First-principles data

compound & space group & system & theory & remark & calculated electronic band gap [eV] & lab value \\
\hline
MgNb2O6 & #12 & - & PBEsol & - & 3.91 & MgNb2O6 (Pbcn): optical gap = 4.2 eV (single crystal, 15 K, optical absorption edge) \\
BiIn2LaTe4 & #10 & biaxial ε∥ = +3.6%, (001) plane & BEEF-vdW & - & 0.00 & - \\
AlBP2 & #160 & +2.4% shear deformation between [1-100] and [0001] & GLLB-SC & - & 1.06 & - \\
BGa3P4 & #25 & - & HSE06 & - & 1.57 & - \\
ThCr2Si2-type Co2Si2Sr & - & biaxial ε∥ = +1%, (001) plane & HSE12 & - & 0.00 & - \\
Ba2LaO6Ru & #148 & - & MGGAC & not the ground state & 1.24 & - \\
MgPbS4SnZn & #10 & - & HSE06 & - & 0.41 & - \\
SSc4Se3Te2 & #160 & - & HISS & - & 1.45 & - \\
thortveitite (Sc2Si2O7) & C2/m & - & PBE0 & - & 7.18 & - \\
NiAs-type MgTe & #194 & biaxial ε∥ = +0.5%, (0001) plane & HSE06 & - & 1.42 & unstrained MgTe (F-43m): band gap = 3.6 eV \\
O8PbSi2Sn & #65 & cell parameters taken from SnGeSi2O8 & sX-LDA & - & 4.05 & - \\
cinnabar-type HgSe & - & - & LDA (VWN) & - & 0.79 & HgSe (F-43m): band gap = 0.0 eV (zero-gap material) \\
Al2OSc6 & #225 & - & vdW-DF-cx & - & 0.00 & - \\
AsBePPb & #24 & cell parameters taken from BeSnPAs & PBEsol & - & 0.00 & - \\
Br3NaSn & #36 & - & LC-ωPBE & - & 7.38 & - \\
Al2LaSi2 & #164 & biaxial ε∥ = +1%, (0001) plane & HISS & - & 0.00 & - \\